DFT results

GaAl2PAs2 in P3m1 | WC | average volume per atom: 22 Å^3/atom
trigonal Te in P3121, -0.8% biaxial strain in the (0001) plane | PET-OMat-S+D3(BJ) (machine-learned potential) | average volume per atom: 33 Å^3/atom [measured: unstrained Te (P3121): volume 34.00 Å³/atom (diffraction)]
ThCr2B6 in Immm, -1% uniaxial strain along [001] | DFT (r2SCAN) | average volume per atom: 9 Å^3/atom [measured: unstrained ThCr2B6 (Immm): volume 9.67 Å³/atom (diffraction)]
zinc-blende CdSe in F-43m | RPBE | average volume per atom: 32 Å^3/atom [measured: CdSe (P63mc): volume 28.05 Å³/atom (diffraction)]
cubic Ag2O in Pn-3m, -1.5% biaxial strain in the (001) plane | DFT (PBEsol) | average volume per atom: 17 Å^3/atom [measured: unstrained Ag2O (Pn-3m): volume 17.98 Å³/atom (diffraction)]
LiOH in P4/nmm, #129, +1% biaxial strain in the (001) plane | r2SCAN+D4 | average volume per atom: 9 Å^3/atom [measured: unstrained LiOH (P4/nmm): volume 9.08 Å³/atom (diffraction)]
ZnGe$_4$S$_5$ in I4/mmm, #139 | PET-OMat-S (machine-learned potential) | average volume per atom: 20 Å^3/atom
SnCO$_4$ in I$\bar{4}$, #82, +1.2% biaxial strain in the (001) plane | PET-OMAD-S (machine-learned potential) | average volume per atom: 12 Å^3/atom
Hf5Si3 in P63/mcm | SevenNet-l3i5 (machine-learned potential) | average volume per atom: 19 Å^3/atom
RuAgO$_3$ in Fd$\bar{3}$m, #227, +1.5% uniaxial strain along [111] | PET-OMAD-S (machine-learned potential) | average volume per atom: 12 Å^3/atom
ordered Hf$_{0.5}$Ti$_{1.5}$NbN$_3$ in P3m1, #156, at 6 GPa | DFT (PBEsol) | average volume per atom: 10 Å^3/atom
MgCdTe2 in Cm | SevenNet-l3i5 (machine-learned potential) | average volume per atom: 35 Å^3/atom
C14 TiMn$_2$, -1.5% biaxial strain in the (0001) plane | DFT-LDA | average volume per atom: 12 Å^3/atom [measured: unstrained TiMn2 (P63/mmc): volume 13.27 Å³/atom (diffraction)]
Ni2Pt2GeSi3 in Pm, +1.6% uniaxial strain along [010] | MACE-MPA-0 (machine-learned potential) | average volume per atom: 14 Å^3/atom
In3GaTe4 in I422, +2% biaxial strain in the (001) plane | DFT (r2SCAN) | average volume per atom: 33 Å^3/atom
MgTl2As2 in R-3m | PBE+D3(BJ) | average volume per atom: 27 Å^3/atom
Ag2ZnGeS4 in I-4, -1.5% biaxial strain in the (001) plane | PET-OMat-S (machine-learned potential) | average volume per atom: 22 Å^3/atom
TiYSc$_2$O$_6$ in R32, #155, at 5 GPa | SevenNet-l3i5+D3(BJ) (machine-learned potential) | average volume per atom: 12 Å^3/atom
ScB7P8 in Pmm2 | r2SCAN+D3(BJ) | average volume per atom: 16 Å^3/atom
CaGe2 in P63mc | DFT (PBEsol) | average volume per atom: 23 Å^3/atom
ordered Ga$_{0.5}$Al$_{0.5}$P in P3m1, #156, +1% uniaxial strain along [0001] | CHGNet 0.3.0+D3(BJ) (machine-learned potential) | average volume per atom: 20 Å^3/atom
HfZrTa2S8 in P422 | DFT (PBEsol) | average volume per atom: 19 Å^3/atom
ordered W$_{0.5}$Mo$_{0.5}$N in P6$_3$/mmc, #194, -1.6% biaxial strain in the (0001) plane | DFT (PBE) | average volume per atom: 10 Å^3/atom
Pb$_3$SnO$_4$ in Pm, #6, -1% biaxial strain in the (001) plane | rev-vdW-DF2 | average volume per atom: 19 Å^3/atom
GeSi$_3$C$_3$Sn in Pm, #6, -1.6% biaxial strain in the (010) plane | PET-OMat-S (machine-learned potential) | average volume per atom: 14 Å^3/atom
Sr$_2$MnNiO$_5$ in Ima2, #46 | PBE+U | average volume per atom: 14 Å^3/atom
HfGeO$_4$ in P$\bar{4}$m2, #115 | DFT (PBE) | average volume per atom: 11 Å^3/atom [measured: HfGeO4 (I41/a): volume 10.34 Å³/atom (diffraction)]
NbWCN in P3m1, #156, +1.2% biaxial strain in the (0001) plane | DFT (PBE) | average volume per atom: 11 Å^3/atom
MnCoNi$_2$ in Pmmm, #47, -0.8% uniaxial strain along [100] | MEAM (force field) | average volume per atom: 11 Å^3/atom
ordered Hf$_{0.5}$Zr$_{0.5}$O$_2$ in Pmmn, #59, +0.8% biaxial strain in the (001) plane | MACE-MPA-0 (machine-learned potential) | average volume per atom: 12 Å^3/atom
SiO$_2$ in C2/c, #15, -0.8% biaxial strain in the (010) plane | AM05 | average volume per atom: 15 Å^3/atom [measured: unstrained SiO2 (C2/c): volume 17.22 Å³/atom (diffraction)]
39R-SiC, -3% biaxial strain in the (11-20) plane | DFT (PBEsol) | average volume per atom: 10 Å^3/atom [measured: unstrained SiC (P3m1): volume 10.33 Å³/atom (diffraction)]